Calculations on zinc dichloride [R3] with r²SCAN+rVV10 yield a ΔE$_f$ of -1.4 eV/atom. In experiments on ZnCl2 (Pna21), the formation enthalpy is -415.1 kJ/mol (at 298 K). Calculations on Cs2 F4 Hg1 [I4/mmm] with r2SCAN meta-GGA yield a ρ$_{calc}$ of 5.76 g/cc, a ΔE vs. competing phases of -8 meV per atom and a cohesive energy of 3.17 eV/atom.